LiIrGa2, (110) film, about 8 Å thick by r2SCAN+rVV10 → workfunction 4.17 eV
ScB₂ (scandium diboride), (112̄0) surface slab, film thickness ~8 Å by PBEsol → workfunction 3.76 eV
rhombohedral TiHfCN(112̄0) surface in R3m, No. 160, 6.3 Å thick layer by PBE → workfunction 3.39 eV
orthorhombic FeNiB₂(110) surface in Amm2, No. 38, 4.1 Å thick layer by PBEsol → workfunction 5.39 eV
orthorhombic IrPt(010) surface in Pmmn, No. 59, 9.6 Å thick layer by r2SCAN → workfunction 5.66 eV
GeMoO3, sheet by PBEsol → workfunction 4.83 eV
tetragonal diplatinum silicide(101) surface, 9.8 Å thick layer by PBEsol → workfunction 5.04 eV [experimental value: Pt2Si (I4/mmm): work function = 5.6 eV (approximate mid-value of reported values)]
rock salt gallium mononitride(001) surface in Fm3̄m, No. 225, 6.4 Å thick layer by PBE → workfunction 4.67 eV [experimental value: GaN (P63mc): work function = 4.1 eV]
cubic PtInGa(110) surface in F4̄3m, No. 216, 11.1 Å thick layer by PBE → workfunction 4.35 eV
Al2MnCu in P4/mmm, (110) surface, 5.9 Å film by PBEsol → workfunction 4.72 eV
Co in Fm-3m, (111) surface, 8.0 Å film by PW91 → workfunction 5.08 eV [experimental value: Co (fcc, Fm-3m): work function = 5 eV]
cubic In (indium metal) in Im3̄m, No. 229, (111) surface, 8.8 Å thick layer by PBEsol → workfunction 3.91 eV [experimental value: In (I4/mmm): work function = 4.09 eV (polycrystal, photoelectric effect)]
tetragonal CuO (copper monoxide) in P4₂/mmc, No. 131, (101) surface, 5.1 Å thick layer by PBE+D3(BJ) → workfunction 5.61 eV [experimental value: CuO (C2/c): work function = 5.34 eV (photoemission)]
trigonal GeSSe in P3m1, No. 156, isolated sheet, 3-layer-thick film by LDA (remark: doubtful) → workfunction 5.96 eV
TiWGe in P-62m, (10-10) surface, 12.1 Å film by PBE → workfunction 4.28 eV
B19 TiAu martensite(110) surface, 7.3 Å thick layer by PBEsol → workfunction 4.14 eV
Ni₂In₃, (0001) surface slab, ~10 Å thick, outermost In replaced by Ga by PBEsol → workfunction 4.61 eV
hexagonal MgReN₂(112̄0) surface in P6₃/mmc, No. 194, 5.8 Å thick layer by r2SCAN → workfunction 4.40 eV
AlCu in C2/m, (100) surface, 3.8 Å film by r2SCAN → workfunction 4.37 eV
TaWMoS6 in Cm, sheet, 1 layer by rVV10 → workfunction 5.87 eV
MgAu, (110) surface slab, film thickness ~9 Å by PBEsol → workfunction 4.01 eV
B2 nickel monoaluminide(110) surface, 10.1 Å thick layer by PBE → workfunction 4.56 eV [experimental value: work function = 4.81 eV (CsCl structure (B2), (110) face, photoemission low-energy cutoff)]
tetragonal RuCu₂(001) surface in I4/mmm, No. 139, 17.5 Å thick layer by PBEsol → workfunction 4.83 eV
Si₅C, (112̄0) surface slab, ~7 Å thick ({110} of the parent cubic lattice), outermost Si replaced by Ge by PBE → workfunction 4.65 eV